[optB88-vdW] Sn4ZrSe10 in P-3m1, #164, with the lattice vectors of Sn4GeSe10 (remark: doubtful: the gap is so narrow that the bands may be inverted): average electron effective mass = 0.40 m_0
[PBE] In3AlAs2Bi2 in Cm, #8: ⟨d_NN⟩ (In site, 4-fold coordination) = 2.811 angstrom
[PET-OMat-S (machine-learned potential)] Cr4GaSiC2 in P-6m2, #187: volume per atom = 10.9 Å3/atom
[GFN1-xTB (tight binding)] GeSi5N8 in Pm, #6, (001) in-plane biaxial strain of -1.5%: average electron effective mass = 0.83 m_0
[LDA] RbI3 in I4/mmm (remark: doubtful: it relaxed to a cell whose proportions differ from the given one's by over 8%): formation energy from the elements = -1.06 eV atom⁻¹ [measured: RbI3 (Pnma): formation enthalpy = -82.8 kcal/mol (298 K)]
[SevenNet-l3i5 (machine-learned potential)] Ge5Si7 in P3m1, #156: lowest zone-center optical phonon frequency (negative if imaginary) = 48.37 1/cm
[GW (G₀W₀@PBE)] Mo2Se3Te in P3m1, #156, (0001) biaxial strain, ε_∥ = -3%, ε_⊥ = 0 (remark: doubtful): calculated E_g = 0.22 eV [measured: Mo2Se3Te (alloy, P63/mmc): optical gap = 1.42 eV (1 layer, photoluminescence peak)]
[r2SCAN] WSeTe in P-3m1, #164, ordering with P-3m1 symmetry, 14% of pairs unlike (remark: doubtful: it includes the strain energy of another functional's geometry): energy difference ΔE with respect to the P-6m2 arrangement having 0% dissimilar-atom pairs = -0.935 meV per atom
[PBE] chalcopyrite beryllium silicon nitride in I-42d, #122: formation energy from the elements = -1.22 eV atom⁻¹
[LDA] NbReSe2Te2 in P3m1, #156 (remark: doubtful: it includes the strain energy of another functional's geometry): formation energy from the elements = -0.34 eV atom⁻¹
[PBE] soda ash in C2/m, #12, (010) in-plane biaxial strain of +1%: strain energy = 0.349 meV per atom, average in-plane stress (tensile positive) = 0.738 GPa
[PBE] wurtzite GaP in P63mc, +1.5% biaxial strain in the (0001) plane (remark: without LO-TO splitting): maximum zone-center phonon frequency (no LO-TO splitting) = 349 1/cm [measured: unstrained GaP (zinc blende, F-43m): highest zone-centre phonon = 367 cm⁻¹ (Raman spectroscopy)]